{"compound": "B2 ErAu", "method": "r²SCAN", "formation energy per atom [eV/atom]": -0.96}
{"compound": "BaAuTl3", "space_group": "I4mm", "method": "GGA-PBE", "formation energy per atom [eV/atom]": -0.33}
{"compound": "KNbTe2", "space_group": "P2_1/m", "method": "r²SCAN", "formation energy per atom [eV/atom]": -0.77}
{"compound": "K2TaO3F", "space_group": "I4mm", "method": "r2SCAN+rVV10", "formation energy per atom [eV/atom]": -2.96}
{"compound": "LiSrC2N", "space_group": "P1", "system": "non-spin-polarized", "method": "r²SCAN", "formation energy per atom [eV/atom]": -0.46}
{"compound": "KOsO3", "space_group": "R-3m", "method": "r²SCAN", "formation energy per atom [eV/atom]": -1.43}
{"compound": "MgHfH6", "space_group": "R3", "method": "r²SCAN", "formation energy per atom [eV/atom]": -0.21}
{"compound": "Al2(CN2)3", "space_group": "R-3c", "method": "r²SCAN", "formation energy per atom [eV/atom]": -0.53}
{"compound": "ScAgGe", "space_group": "P-62m", "method": "r²SCAN", "formation energy per atom [eV/atom]": -0.60}
{"compound": "SrMg2Mo3O12", "space_group": "R-3c", "method": "r2SCAN+U", "formation energy per atom [eV/atom]": -2.46}
{"compound": "NaPrTe2", "space_group": "Fd-3m", "method": "GGA-PBE", "formation energy per atom [eV/atom]": -1.33}
{"compound": "Co4Be3Si", "space_group": "I4/mmm", "method": "r²SCAN", "formation energy per atom [eV/atom]": -0.38}
{"compound": "Cs2AgSbCl6 double perovskite", "space_group": "Fm-3m", "method": "r²SCAN", "formation energy per atom [eV/atom]": -1.52}
{"compound": "TiVCl6", "space_group": "Pnn2", "method": "GGA-PBE", "formation energy per atom [eV/atom]": -1.46}
{"compound": "MoH", "space_group": "F-43m", "method": "r²SCAN", "formation energy per atom [eV/atom]": 0.17}
{"compound": "Rb2AgRhCl6", "space_group": "Fm-3m", "method": "HSEsol", "formation energy per atom [eV/atom]": -1.35}
{"compound": "CeMnO3 perovskite", "space_group": "Pnma", "method": "r²SCAN", "formation energy per atom [eV/atom]": -2.98}
{"compound": "Cs2Ni3S2", "space_group": "R-3m", "method": "r²SCAN", "formation energy per atom [eV/atom]": -0.55}
{"compound": "BaAl2O4", "space_group": "P6322", "method": "r²SCAN", "formation energy per atom [eV/atom]": -3.34, "experiment": "BaAl2O4 (hexagonal, P63): formation enthalpy -2324.2 kJ/mol, or -3.4412 eV/atom (298 K)"}
{"compound": "Mn2Au5", "space_group": "C2/m", "method": "r²SCAN", "formation energy per atom [eV/atom]": -0.26}
{"compound": "CuSbS2", "space_group": "Pnma", "method": "GGA-PBE", "formation energy per atom [eV/atom]": -0.22, "experiment": "formation enthalpy -126.9 kJ/mol (powder, 298 K, EMF with a Cu+ solid electrolyte)"}
{"compound": "PbSnS2", "space_group": "Pmc2_1", "method": "HSEsol", "formation energy per atom [eV/atom]": -0.52}
{"compound": "IrBi2", "space_group": "Pbcn", "method": "r²SCAN", "formation energy per atom [eV/atom]": 0.01}
{"compound": "Pd5Br2Cl8", "space_group": "C2/m", "method": "r2SCAN+rVV10", "formation energy per atom [eV/atom]": -0.61}